Simulation summary

| Compound | Space group | Case | Theory | Result | expt. |
|---|---|---|---|---|---|
| Sc2InAlN4 | No. 10 | [001] axis strained uniaxially by +1.5% | PBE | lattice constant a 5.418 Å; lattice constant b 3.174 Å; lattice constant c 5.602 Å; density 5.288 g/cm³; mean distance to the nearest neighbour 2.210 Å; shortest distance from Sc to its first shell of neighbours 2.201 Å | - |
| In6AlGaS8 | No. 38 | ε_biax = -2.4% in the (010) plane | r²SCAN | lattice constant a 10.96 Å; lattice constant b 12.06 Å; lattice constant c 6.138 Å; density 4.267 g/cm³; mean distance to the nearest neighbour 2.474 Å; shortest distance from Ga to its first shell of neighbours 2.285 Å | - |
| Pb2SbNbO6 | No. 123 | - | PBEsol | lattice constant a 4.113 Å; lattice constant c 8.270 Å; density 8.606 g/cm³; mean distance to the nearest neighbour 2.199 Å | - |
| CdHgAsCl | No. 160 | P = 1 GPa | PBEsol | lattice constant a 4.405 Å; lattice constant c 20.28 Å; density 6.191 g/cm³; mean distance to the nearest neighbour 2.594 Å; mean distance from the Hg site to its 3 nearest neighbours 2.544 Å | - |
| Ga2Al2PAs3 | No. 8 | - | PBE | lattice constant a 13.32 Å; lattice constant b 4.019 Å; lattice constant c 6.960 Å; density 4.066 g/cm³; mean distance to the nearest neighbour 2.435 Å; β of the conventional cell 100.0 ° | - |
| ordered Sc0.75In0.25N | No. 139 | ε_biax = +1% in the (001) plane | PBEsol | lattice constant a 4.556 Å; lattice constant c 8.997 Å; density 5.436 g/cm³; mean distance to the nearest neighbour 2.222 Å; shortest distance from N to its first shell of neighbours 2.167 Å; longest distance from N to its first shell of neighbours 2.332 Å | - |
| Y3Co13Si2 | No. 191 | - | PBE | lattice constant a 5.029 Å; lattice constant c 11.31 Å | - |
| Ga3P2As | No. 119 | - | LDA | lattice constant a 3.866 Å; lattice constant c 16.39 Å; density 4.692 g/cm³; mean distance to the nearest neighbour 2.357 Å | - |
| Ti3Co2Ni2Si5 | No. 25 | - | PBE | lattice constant a 3.832 Å; lattice constant b 3.898 Å; lattice constant c 11.38 Å; density 5.072 g/cm³; mean distance to the nearest neighbour 2.372 Å; shortest distance from Ti to its first shell of neighbours 2.360 Å | - |
| ZrPt3Se8 | No. 12 | - | PBE+D3(BJ) | lattice constant a 22.27 Å; lattice constant b 3.753 Å; lattice constant c 6.368 Å; density 8.481 g/cm³; mean distance to the nearest neighbour 2.550 Å; β of the conventional cell 105.7 ° | - |
| ZrPbS | No. 129 | ε_biax = -4.5% in the (001) plane | PBEsol | lattice constant a 3.796 Å; lattice constant c 8.311 Å; density 9.164 g/cm³; mean distance to the nearest neighbour 2.654 Å; shortest distance from S to its first shell of neighbours 2.638 Å; longest distance from S to its first shell of neighbours 2.765 Å | - |
| Sc6Ni7Ga16 | Fm-3m | - | PBE | lattice constant a 12.14 Å | - |
| Ti3NiSi4 | No. 25 | P = 8 GPa | PBE | lattice constant a 3.598 Å; lattice constant b 6.772 Å; lattice constant c 4.435 Å; density 4.835 g/cm³; mean distance to the nearest neighbour 2.438 Å; shortest distance from Ti to its first shell of neighbours 2.490 Å | - |
| GeBiSbTe4 | No. 12 | - | r²SCAN | lattice constant a 26.73 Å; lattice constant b 4.304 Å; lattice constant c 7.526 Å; density 7.048 g/cm³; mean distance to the nearest neighbour 2.996 Å; β of the conventional cell 95.79 ° | - |
| Nb2Ti3N5 | No. 139 | - | r²SCAN | lattice constant a 3.053 Å; lattice constant c 21.57 Å; density 6.596 g/cm³; mean distance to the nearest neighbour 2.130 Å; shortest distance from N to its first shell of neighbours 2.086 Å; longest distance from N to its first shell of neighbours 2.182 Å | - |
| Zr5TiN6 | Pmmm | - | PBEsol | lattice constant a 3.178 Å; lattice constant b 4.508 Å; lattice constant c 9.560 Å; density 7.128 g/cm³; mean distance to the nearest neighbour 2.229 Å | - |
| Ga2Al3As3Sb2 | No. 160 | - | PBEsol | lattice constant a 4.149 Å; lattice constant c 50.76 Å; density 4.534 g/cm³; mean distance to the nearest neighbour 2.507 Å | - |
| rutile SnO2 | P42/mnm | -3% uniaxial strain along [001] | PBEsol | lattice constant a 4.823 Å; lattice constant c 3.116 Å; density 6.907 g/cm³; mean distance to the nearest neighbour 2.048 Å; shortest distance from Sn to its first shell of neighbours 2.048 Å; longest distance from Sn to its first shell of neighbours 2.081 Å | unstrained SnO2 (P42/mnm): a = 4.737, c = 3.201 Å (diffraction); unstrained SnO2 (cassiterite (rutile type), P42/mnm): density = 6.8 g/cm³ |
| Ba3SnTi2O9 | P4/mmm | - | PBE | lattice constant a 4.078 Å; lattice constant c 12.19 Å; density 6.311 g/cm³; mean distance to the nearest neighbour 2.178 Å; shortest distance from Sn to its first shell of neighbours 2.039 Å; longest distance from Sn to its first shell of neighbours 2.134 Å | - |
| Ge2CO2 | - | nanosheet | PBEsol | lattice constant a 3.102 Å; mean distance to the nearest neighbour 1.835 Å; height between the outermost atoms 4.166 Å; shortest distance from C to its first shell of neighbours 1.929 Å; longest distance from C to its first shell of neighbours 1.929 Å | - |
| SnCO4 | No. 82 | ε_biax = -2.4% in the (001) plane | PBE | lattice constant a 4.726 Å; lattice constant c 6.969 Å; density 4.155 g/cm³; mean distance to the nearest neighbour 1.502 Å; shortest distance from Sn to its first shell of neighbours 1.997 Å; longest distance from Sn to its first shell of neighbours 1.997 Å | - |
| CdSnO3 | No. 12 | ε_biax = -2.4% in the (001) plane | PBEsol | lattice constant a 13.61 Å; lattice constant b 3.211 Å; lattice constant c 6.500 Å; density 6.732 g/cm³; mean distance to the nearest neighbour 2.050 Å; shortest distance from O to its first shell of neighbours 1.959 Å | unstrained CdSnO3 (perovskite type, Pnma): density = 7.615 g/cm³ (X-ray cell volume) |
| PbBi4Te7 | No. 164 | - | rev-vdW-DF2 | lattice constant a 4.453 Å; lattice constant c 24.21 Å; density 7.732 g/cm³; mean distance to the nearest neighbour 3.142 Å | a = 4.455, c = 24.155 Å (hexagonal layered, alternating Bi2Te3 and PbBi2Te4 blocks, 300 K, powder XRD), density = 7.94 g/cm³ (kochkarite, measured specific gravity, natural mineral) |
| Mg6ZnO7 | No. 166 | - | PBE | lattice constant a 3.014 Å; lattice constant c 51.63 Å; density 3.965 g/cm³; mean distance to the nearest neighbour 2.125 Å; shortest distance from O to its first shell of neighbours 2.111 Å; longest distance from O to its first shell of neighbours 2.163 Å | - |